Simulation summary

HfTi2N3 (space group P-3m1) was studied in SCAN, where its average volume per atom equals 10.1 A^3/atom. Within PBE, HfZrTiSiO8 (space group I-4m2) (under biaxial strain of +1.6% in the (001) plane) is found to have an average volume per atom of 12.0 A^3/atom. Within RPBE, ScZnInC2 (space group P-4m2) is found to have an average volume per atom of 16.2 A^3/atom. VWGe2Si2 (space group P4/mmm) (-1% biaxial strain in the (001) plane) was studied in r2SCAN, where its average volume per atom equals 13.6 A^3/atom. Within rev-vdW-DF2, Fe2PCl (space group P4mm) (-1% [110] uniaxial strain) is found to have an average volume per atom of 16.6 A^3/atom. ZnO (space group P4/nmm) was studied in PBE+D3(BJ), where its average volume per atom equals 13.4 A^3/atom. In the lab, ZnO (P63mc) shows a volume of 11.90 Å³/atom (298 K, diffraction). rutile MnO2 (under biaxial strain of -0.5% in the (001) plane) was studied in PET-OMat-S (machine-learned potential), where its average volume per atom equals 9.7 A^3/atom. Experimentally, unstrained MnO2 (P42/mnm) has a volume of 9.25 Å³/atom (diffraction). Within MACE-MPA-0 (machine-learned potential), AgIn (space group P3m1) (under biaxial strain of +0.8% in the (0001) plane) is found to have an average volume per atom of 21.8 A^3/atom. Within PBE, Ca2Ni12As7 (space group P-6) is found to have an average volume per atom of 13.9 A^3/atom. ordered Hf0.2Ti0.8N (space group I4/m) (-0.8% [100] uniaxial strain) was studied in PBE, where its average volume per atom equals 10.0 A^3/atom. Within r2SCAN, NaTl-type LiAl (P = 5 GPa) is found to have an average volume per atom of 14.6 A^3/atom. Hf2Zr2C3N (space group R-3m) was studied in PBE, where its average volume per atom equals 12.6 A^3/atom. Within PBEsol, Ta3Ni2Al4 (space group C222) is found to have an average volume per atom of 15.2 A^3/atom. HfZr3CN3 (space group R3m) (under biaxial strain of +2.4% in the (0001) plane) was studied in r2SCAN, where its average volume per atom equals 12.6 A^3/atom. Within rVV10, HfPtS2Se2 (space group P2/m) is found to have an average volume per atom of 22.9 A^3/atom. Nb3W2Mo (space group P3m1) (+1.6% [11-20] uniaxial strain) was studied in PET-OMat-S (machine-learned potential), where its average volume per atom equals 17.1 A^3/atom. Within rigid-ion Morse (force field), Ba3GeO5 (space group I4/mcm) is found to have an average volume per atom of 17.6 A^3/atom. Within PET-OMat-S+D3(BJ) (machine-learned potential), CdI2-type SnSe2 is found to have an average volume per atom of 25.7 A^3/atom. In the lab, SnSe2 (P-3m1) shows a volume of 25.73 Å³/atom (diffraction). Within LDA, FeSe (space group Cmme) (under biaxial strain of -1.2% in the (001) plane) is found to have an average volume per atom of 17.4 A^3/atom. In experiments on unstrained FeSe (P4/nmm), the volume is 19.66 Å³/atom (295 K, diffraction). Within PBE, Ca3ZnCu2O6 (space group P2/m) is found to have an average volume per atom of 12.2 A^3/atom. ordered Na0.6Li0.4F (space group R-3m) (+3% [0001] uniaxial strain) was studied in PET-MAD-S 1.6 (machine-learned potential), where its average volume per atom equals 10.7 A^3/atom. TaSe2 (space group P63/mmc) was studied in r2SCAN+D3(BJ), where its average volume per atom equals 22.3 A^3/atom. In experiments on TaSe2 (P63/mmc), the volume is 21.58 Å³/atom (diffraction). Within PBE, SnSi2O6 (space group C222) is found to have an average volume per atom of 16.4 A^3/atom. TiO2 (space group P3121) (under biaxial strain of -1% in the (0001) plane) was studied in PET-OMAD-S+D3(BJ) (machine-learned potential), where its average volume per atom equals 16.4 A^3/atom. As measured, unstrained TiO2 (P42/mnm) has a volume of 10.41 Å³/atom (diffraction). Ga2In3P3As2 (space group Imm2) was studied in GFN1-xTB (tight binding), where its average volume per atom equals 24.8 A^3/atom. Within PET-OMat-S (machine-learned potential), IrO2 (space group P42/mnm) (-1% uniaxial strain along [110]) is found to have an average volume per atom of 10.9 A^3/atom. As measured, unstrained IrO2 (P42/mnm) has a volume of 10.68 Å³/atom (diffraction). Within PET-OMAD-S (machine-learned potential), ordered CdS0.6Se0.4 (space group Cm) (under biaxial strain of -1.5% in the (001) plane) is found to have an average volume per atom of 25.7 A^3/atom. KAsCO (space group R3m) was studied in SCAN, where its average volume per atom equals 26.9 A^3/atom. Within PET-MAD-S 1.6 (machine-learned potential), InGaAl2Sb4 (space group P1) (Cm ordering, 46% unlike pairs) is found to have an average volume per atom of 30.6 A^3/atom. Within PBE, Ir5Ni (space group P-6m2) is found to have an average volume per atom of 14.1 A^3/atom. Within PBEsol, Ni2CuSn (space group F-43m) (P = 8 GPa) is found to have an average volume per atom of 12.5 A^3/atom. Experimentally, Ni2CuSn (Fm-3m) at ambient pressure has a volume of 13.05 Å³/atom (diffraction). zinc-blende GaSb (space group F-43m) was studied in r2SCAN, where its average volume per atom equals 28.8 A^3/atom.